DFT results

Calculations on LaAmI₄ (C2/c) with r2SCAN+rVV10 yield a volume of 37.9 A^3/atom.

With r²SCAN, we obtain for La₆Pt₅Cu (P1̄) a volume of 25.0 A^3/atom.

With r²SCAN, we obtain for FePa₂S₆ (P2₁/c) a volume of 20.3 A^3/atom.

With r²SCAN, we obtain for LaYRh₂Ga₂ (P3̄m1) a volume of 20.9 A^3/atom.

With r²SCAN, we obtain for Rb₂TlCd₂F₇ (I4/mmm) a volume of 18.4 A^3/atom.

With r²SCAN, we obtain for Ba₂Pd₆InAs (R3̄m) a volume of 23.2 A^3/atom.

With r2SCAN+rVV10, we obtain for Y₄RhTe₂Se (P2/m) a volume of 26.6 A^3/atom.

With r²SCAN, we obtain for TiFe4Si3 (P4/mmm) a volume of 10.7 A^3/atom.

With r²SCAN, we obtain for BaYF₅ (P1̄) a volume of 14.7 A^3/atom.

Calculations on Na₃Cr₂TiS₆ (C2/m) with r²SCAN yield a volume of 18.1 A^3/atom.

Calculations on Cu₅Au₂Ga₂ (P1̄) with r²SCAN yield a volume of 14.1 A^3/atom.

Calculations on HfPt₇Ge₂ (I4/mmm) with r²SCAN yield a volume of 16.4 A^3/atom.

With r²SCAN, we obtain for RbNpMoO₆ (C2/m) a volume of 17.0 A^3/atom.

In experiments on CuHPO4 (R-3), the volume is 11.81 Å³/atom (183 K, diffraction). Calculations on copper hydrogen phosphate (R3̄) with r²SCAN yield a volume of 11.8 A^3/atom.

With r²SCAN, we obtain for TiRu₅Si₄ (P4/mmm) a volume of 12.8 A^3/atom.

Calculations on OsCl₂F₃ (P1̄) with r2SCAN+rVV10 yield a volume of 18.9 A^3/atom.